trigonal MgO₂Zn(112̄0) slab (space group No. 156), 9.8 Å film by DFT (PBE) → EA 3.58 eV
orthorhombic AlAsGa₃P₃ (space group No. 38) by DFT (PBE) → calculated max. energy gap near E_F 1.245 eV, calculated HOMO-LUMO gap 1.245 eV
monoclinic CGeSi₉Sn (space group No. 8) by rev-vdW-DF2 (remark: doubtful: it includes the strain energy of another functional's geometry) → formation energy 0.22 eV/atom
trigonal Cd₂SSe (space group No. 156), neutral selenium interstitial, 36-atom cell by DFT (PBE) → greatest distance moved by any host atom 1.257 Å
B19 CdMg by DFT (PBE) (remark: doubtful: the k-mesh, or the interpolation on it, may be too coarse) → a 5.011 Å, cell length b 3.286 Å, c-axis length 5.238 Å; vs measured: a = 5.005, b = 3.227, c = 5.277 Å (diffraction, on the paper's own axes)
hcp Rh (space group P63/mmc), (10-11) surface, 6.2 Å film by optB88-vdW (remark: doubtful: it includes the strain energy of another functional's geometry) → surface energy per unit area 2.34 J m-2
cubic CeAl₂ (cerium dialuminide) (space group No. 227), neutral cerium vacancy defect, 24-atom cell by DFT (PBE) (remark: doubtful) → total magnetization of the cell 6.368 Bohr magnetons
Hf3P2 (space group Pnma), (010) surface, 5.3 Å film by DFT (PBEsol) → workfunction 3.92 eV
hexagonal BP (boron phosphide) (space group No. 194), freestanding sheet, 3 layers by DFT (PBEsol) → EA 5.08 eV
trigonal C₅Ge(112̄0) slab (space group No. 156), 5.5 Å film by SCAN (remark: doubtful: it includes the strain energy of another functional's geometry) → surface energy per unit area -1.35 J m-2
LaScAs2O8 (space group I-4m2) by DFT (PBE) → isotropic shear modulus μ (Hill approximation) 39.27 GPa, polycrystalline Young's modulus (Hill) 105.4 GPa, maximum zone-centre vibrational frequency of the computational cell 849.5 cm-1, mixing energy relative to LaAsO₄ and ScAsO₄ in the I41/amd structure 63.39 meV per atom, VRH Poisson's ratio 0.342, longitudinal sound velocity v_l (polycrystalline) 5.941 km/s
hexagonal ZnTe (zinc telluride) (space group No. 186), (101̄0) surface, 11.1 Å film by DFT (LDA) (remark: doubtful: it includes the strain energy of another functional's geometry) → surface energy per unit area 0.49 J m-2; vs measured: ZnTe (F-43m): surface energy 0.56 J/m² ((110) face, fracture energy, fracture experiments)
orthorhombic GePt₂Si (space group No. 31) by AM05 → calculated band gap 0.00 eV
monoclinic P₄Sr₃ (space group No. 9), silicon substituting for phosphorus (8-fold site), 1 in 16 by DFT (PBEsol) (remark: doubtful) → calculated max. energy gap near E_F 0.304 eV
Cd4As2S (space group P3m1), (11-20) surface, 11.1 Å film by DFT (PBE) (remark: doubtful: it includes the strain energy of another functional's geometry) → surface energy per unit area 0.19 J m-2
CsCl-type cesium iodide(1 1 0) slab, 16.5 Å film by hybrid DFT (HSE06) → calculated band gap 4.28 eV; vs measured: CsI (B2 (CsCl type), Pm-3m): band gap 6.4 eV (at zero pressure)